Formula; Space group; Theory; Remark; Volume [Å³/atom]; lab value
CaFAt; P4/nmm; r2SCAN+D3(BJ); -; 25.4; -
Ag2TeCl6; R-3, #148; r2SCAN+D3(BJ); -; 24.9; -
Mg2GeSe4; I-42m, #121; PET-OMat-S (machine-learned potential); -; 28.4; -
SrInGaO4 (strontium indium gallium oxide); Imma, #74; PBEsol; -; 13.7; -
AlBNSb; P3m1, #156; MACE-MPA-0 (machine-learned potential); -; 14.8; -
Pb2AlBiO6; Fm-3m; HSE06; -; 12.7; -
cubic perovskite KNbO3; -; r2SCAN; -; 12.8; KNbO3 (P4mm): volume = 12.98 Å³/atom (diffraction)
Pu-Pt-In compound Pu2Pt2In; P4/mbm, #127; PBEsol; not the ground state; 21.5; -
Cu-Ag-Al compound Cu5AgAl9; C2, #5; r2SCAN; -; 14.2; -
Ru2PdNiGe4; Pm; r2SCAN; -; 14.8; -
Ca3YZr2N6; C2/m; r2SCAN+D3(BJ); -; 13.7; -
HoAgTe2; P-421m; PBEsol; -; 28.3; -
Co-Pt-Cu compound CoPt3Cu4; P-1, #2; r2SCAN; -; 13.2; -
Li6TaNbO8 (lithium tantalum niobium oxide); P-1, #2; MACE-MPA-0 (machine-learned potential); -; 9.7; -
PtCu3; Pm-3m; r2SCAN; -; 12.5; -
Ta6AgAu3; Amm2; PBEsol; doubtful: it relaxed to a cell whose proportions differ from the given one's by over 8%; 17.2; -
Ta2NbAl2; P4/mbm; r2SCAN; -; 16.9; -
CuC4N3; Ima2, #46; SevenNet-0+D3(BJ) (machine-learned potential); doubtful: it relaxed to a cell whose proportions differ from the given one's by over 8%; 14.2; -
Li4V4Os4SnPb3; P-43m, #215; SOGGA; -; 15.0; -
Hf-Li-Au-Hg compound HfLi3AuHg; P3m1, #156; MACE-MPA-0 (machine-learned potential); -; 18.5; -
AlIn3N4 (aluminum indium nitride); Pm-3m, #221; rSCAN; -; 11.7; -
Ca6Si2SO; C2/m, #12; MACE-MPA-0+D3(BJ) (machine-learned potential); -; 23.5; -
RbF2 (rubidium fluoride); I4/mmm, #139; PET-MAD-S 1.6 (machine-learned potential); -; 19.1; -
ScIn2Ga2N5 (scandium indium gallium nitride); Cm, #8; r2SCAN+SOC; -; 13.6; -
Mg-Rh-Al compound Mg2RhAl3; P63/mmc, #194; PET-OMat-S (machine-learned potential); -; 17.0; -
Pt-Al-Ga compound PtAl4Ga; P4/mmm, #123; PBEsol; -; 17.6; -
Ca8As4BrClI2; P2/m, #10; PET-OMat-S (machine-learned potential); -; 29.8; -
Ba2SrSnO (barium strontium tin oxide); P4/mmm, #123; AM05; -; 30.3; -
Ni-Pd-Al compound Ni4PdAl3; P4/mmm, #123; PBEsol; -; 11.9; -
Lu4Hf3O12 (lutetium hafnium oxide); P-1, #2; r2SCAN+D3(BJ)-ATM; -; 12.6; -
Sb3As5Te6; Pm; LDA; doubtful: it relaxed to a cell whose proportions differ from the given one's by over 8%; 27.0; -
ZnInAsSe; R3m, #160; PBEsol; -; 25.4; -